* 2H-WS2: rev-vdW-DF2 B0 60 GPa [experimental value: bulk modulus = 61 GPa]
* Ta2O5 (Cm): r²SCAN effective mass of electrons 2.28 m_e
* Fe (I4/mmm, No. 139): LDA (VWN) density of states N(E) averaged over approximately EF ± 0.4 eV 1.390 states/eV per atom, highest spin moment of any atom 1.429 μB [experimental value: Fe (fcc, Fm-3m): ordered moment = 0.7 μB (for Fe, metastable fcc phase)]
* ordered InTe0.25Se0.5S0.25 (P3m1, No. 156): PET-OMat-S+D3(BJ) (machine-learned potential) ΔEf -0.44 eV/atom
* NbS2, sheet, +1.5% biaxial strain in its plane: PET-OMAD-S (machine-learned potential) total energy per atom referenced to zero strain 4.217 meV atom⁻¹, mean normal membrane stress (tension positive) 1.377 N/m
* KNiPS4 (P42/mnm): r²SCAN (remark: doubtful) hole effective mass (harmonic mean over directions) 4.332 m_e
* AlTaTiC (P-3m1, No. 164), P-3m1-ordered, unlike-pair fraction 17%: PBE ΔEf -0.68 eV/atom
* SnZnTi2 (Pmmm, No. 47), at 6 GPa: r²SCAN+rVV10 density of states N(E) averaged over approximately EF ± 0.2 eV 0.639 states/eV per atom, average band velocity magnitude at EF 3.728 10⁵ m/s
* SnPbAg (Fmmm, No. 69): r²SCAN ΔEf 0.08 eV/atom
* o-Ni4B3, (001)-plane biaxial strain: -1%: r²SCAN unit-cell edge length a 11.72 Å, lattice parameter b 2.950 Å, unit-cell parameter c 6.579 Å, ρ_calc 7.800 g/cm^3, mean NN distance 1.978 Å, minimum first-shell coordination distance d_min of Ni 1.991 Å [experimental value: Ni4B3 (Pnma): a = 11.954, b = 2.982, c = 6.568 Å (diffraction, on the paper's own axes); unstrained Ni4B3 (o-Ni4B3, orthorhombic, Pnma): density = 7.55 g/cm³]
* Cd3SeTe2 (P-3m1, No. 164): PBEsol density of states N(E) averaged over approximately EF ± 0.2 eV 0.381 states/eV per atom
* PtSeTe (P3m1, No. 156), at 0.5 GPa: PBE+D3(BJ) frequency of the lowest Γ-point optical mode (negative values denote imaginary frequencies) 123.6 cm^-1
* Sn5CdMg2O8 (Pm, No. 6), at 4 GPa: PBEsol+D3(BJ) calculated E_gap 0.00 eV
* W2SbP2 (P63/mmc): rev-vdW-DF2 density of states N(E) averaged over approximately EF ± 0.2 eV 0.686 states/eV per atom
* Re2Co21B6 (Fm-3m): PBE calculated gap between occupied and unoccupied bands at the sampled k-points (may overestimate the band gap, reported as 0 below 0.1 eV) 0.00 eV
* SnPbSeTe (P4/mmm, No. 123), at 2 GPa: LDA ΔV/V -3.421 %